formula; symmetry; system; observed; method; remark; result
rhombohedral Li4AuCuSb2; R3m; biaxial ε_∥ = +2%, (0001) plane; -; optB88-vdW; -; atomic volume 17.9 A^3/atom
orthorhombic ordered AlSe0.5S0.5; Pmn2_1; [100] axis strained uniaxially by -0.8%; -; PBE; -; "a-axis length 3.715 Å; unit-cell edge length b 9.348 Å; cell parameter along the c axis 5.820 Å; density 2.711 g cm⁻³; mean distance to the closest neighbouring atom 2.378 Å; minimum first-shell distance around Se 2.445 Å"
SnS2; -; two-dimensional crystal, +1.6% uniaxial strain along the shortest lattice vector; -; PBE; -; "mean distance to the closest neighbouring atom 2.587 Å; thickness excluding van der Waals radii 2.944 Å; minimum first-shell distance around S 2.587 Å; maximum distance from S to its first-shell neighbors 2.613 Å; resulting in-plane strain in the transverse direction -0.407 %"
trigonal HfSiCSn; P3m1; -; -; PBE; -; atomic volume 19.1 A^3/atom
SnMgO2; -; two-dimensional crystal; -; PBE; doubtful; VBM depth below vacuum 3.78 eV
SrNbO3; Imma; -; SrNbO3 (Pnma): volume 13.07 Å³/atom (diffraction); CHGNet 0.3.0 (machine-learned potential); -; atomic volume 13.5 A^3/atom
beta-GeTe; -; -; GeTe (R3m): formation enthalpy -49.5 kJ/mol (powder, 298 K); LDA; doubtful: it includes the strain energy of another functional's geometry; formation energy -0.04 eV/atom
rhombohedral YTaS2; R-3m; -; -; PET-OMAD-S (machine-learned potential); -; lowest optical phonon frequency at Γ (imaginary shown as negative) -52.20 cm-1
monoclinic Ti3GeO8; Pm; [010] axis strained uniaxially by +2%; -; PBEsol; -; "maximum distance from Ge to its first-shell neighbors 1.943 Å; avg. transverse strain ε_T 0.355 %"
rhombohedral TiTa; R-3m; -; -; PBE; -; atomic volume 18.1 A^3/atom
monoclinic Pt3NiGe2Si2; Pm; -; -; vdW-DF-cx; -; density of states within about 0.4 eV of the Fermi energy 0.289 states/eV per atom
monoclinic IrPt3Si4; Pm; -; -; r2SCAN; doubtful: it includes the strain energy of another functional's geometry; formation energy -0.74 eV/atom
ZnSiO3; Imm2; -; -; GLLB-SC; -; m_e* 0.39 m₀
tetragonal CaSnHf2O6; P4/mmm; P = 2 GPa; -; PBE; -; calculated minimum vertical band gap 2.851 eV
Na3BiSe3; P213; at 1 GPa; -; PBE; doubtful; hole eff. mass (directional harmonic avg.) 1.589 m₀
monoclinic HfNbSiGeO8; Cm; -; -; PBE; -; density of states within about 0.4 eV of the Fermi energy 0.246 states/eV per atom